* ThBeAlC2 (space group P3m1, no. 156): vdW-DF-cx formation energy -0.27 eV/atom
* LiGe2N3 (space group Cmc21, no. 36): DFT-r2SCAN electronic permittivity by r2SCAN 4.79
* TlSbS2 (space group R3, no. 146): DFT-r2SCAN volume 27.6 Å³/atom [expt.: TlSbS2 (P-1): volume = 26.66 Å³/atom (diffraction)]
* NiAs-type PtBi (space group P63/mmc): DFT-PBEsol logarithmic mean energy of the phonons that couple 7.9 meV, London penetration depth without defects 34 nm, coherence length without defects 1720 nm, product of λ and the phonons' mean square energy 42 meV²
* CuAt (space group F-43m, no. 216): r2SCAN+rVV10 volume 29.7 Å³/atom
* IrPtBe3 (space group I4mm, no. 107): r2SCAN+rVV10 spin polarisation of the current, negative for the minority spin 0.0 %, root-mean-square Fermi velocity 9.57 10⁵ m/s, lowest plasma frequency of any direction 3.74 eV, resistivity times mean free path 16.4 10⁻¹⁶ Ω m², resistivity times mean free path, along the best axis 13.1 10⁻¹⁶ Ω m², resistivity times mean free path, along the worst axis 33.6 10⁻¹⁶ Ω m²
* ThTiBr8 (space group Cm, no. 8): r2SCAN+rVV10 computed Kane energy of the transition across the least direct gap 0.01 eV
* LuPtZn (space group Pnma, no. 62): r2SCAN+rVV10 density 13.21 g/cm³, energy above competing phases -83 meV/atom, cohesive energy 5.17 eV/atom, states at Fermi level 0.39 per eV per atom
* GaZr2GeTe2 (space group P-4m2, no. 115): DFT-r2SCAN magnetic moment 0.00 μB/atom
* CoRh2Sn3 (space group Amm2, no. 38): DFT-r2SCAN density 9.25 g/cm³, energy above competing phases 79 meV/atom, cohesive energy 4.52 eV/atom, states at Fermi level 0.26 per eV per atom
* Zr2AsTe (space group P63/mmc, no. 194): DFT-r2SCAN spin polarisation of the current, negative for the minority spin 0.0 %
* Ti2VFe4Al (space group P4/mmm): DFT-r2SCAN density 6.86 g/cm³, energy above competing phases 45 meV/atom, cohesive energy 4.75 eV/atom, states at Fermi level 0.08 per eV per atom
* AlSBr (space group Pnma, no. 62): DFT-HSE06 computed least direct gap 3.73 eV
* Al(IO3)2F (space group P4bm, no. 100): DFT-HSE06 computed least direct gap 4.72 eV
* Ta3N4 (space group Pm-3m): r2SCAN, for the best-conducting or the mean polarisation energy of the lowest plasmon for the best-conducting or the mean polarisation 2.11 eV
* Ba2TaSbO6 (space group Fm-3m, no. 225): r2SCAN+rVV10 magnetic moment 0.00 μB/atom
* Al3PS3 (space group Pm, no. 6): DFT-r2SCAN magnetic moment 0.00 μB/atom
* Rb2BaCeO4 (space group C2/m, no. 12), temperature: 300: Boltzmann equation in PET-OMat, on a structure that the potential relaxed and DFT didn't mean lattice thermal conductivity at 300 K by the Boltzmann equation in a learned potential 2.11 W/(m K), lattice thermal conductivity in its best direction at 300 K by the Boltzmann equation in a learned potential 2.60 W/(m K), lattice thermal conductivity in its worst direction at 300 K by the Boltzmann equation in a learned potential 1.49 W/(m K), ratio of the best direction's lattice thermal conductivity to the worst's at 300 K by the Boltzmann equation in a learned potential 1.74, mean lattice thermal conductivity with one isotope of each element at 300 K by the Boltzmann equation in a learned potential 2.12 W/(m K), mean width of the phonons, as a share of their frequency, at 300 K by the Boltzmann equation in a learned potential 5.9 %
* RhN2 (space group Pnnm): DFT-r2SCAN density 7.87 g/cm³, energy above competing phases 258 meV/atom, cohesive energy 4.76 eV/atom, states at Fermi level 0.51 per eV per atom
* demicheleite-(Br) (BiSBr): DFT-HSE06 computed least direct gap 2.83 eV [expt.: BiSBr (Pnma): smallest direct gap = 2.03 eV (film, photothermal deflection spectroscopy)]
* La2AgSBr5 (space group Cm, no. 8): DD-r2SCANH with spin-orbit coupling computed band gap 3.95 eV
* Li3H(OH)2 (space group P21/m, no. 11): DFT-HSE06 computed least direct gap 5.22 eV
* Ba4Au3 (space group I-43d, no. 220): a learned potential, Reuss's bound at 300 K, on a structure that the potential relaxed and DFT didn't Reuss bulk modulus at 300 K by a learned potential 25.1 GPa
* Mg3CuIn2 (space group P4/mmm, no. 123): DFT-PBEsol resistivity at 300 K of a square wire 8 nm wide 11.8 μΩ cm